DFT results

* FeMnAs [P-62m], biaxially strained by -0.75% in the (10-10) plane: GGA-PBE lattice constant c 3.313 Å, density 7.947 g/cm³, shortest distance from Fe to its first shell of neighbours 2.340 Å, longest distance from Fe to its first shell of neighbours 2.397 Å, strain normal to the (10-10) plane 0.708 % [expt.: unstrained FeMnAs (P-62m): a = 6.263, c = 3.544 Å (diffraction)]
* TaNb3P4 [P1], P1 order with 44% unlike pairs: MACE-MPA-0 (machine-learned potential) volume 15.5 Å³ per atom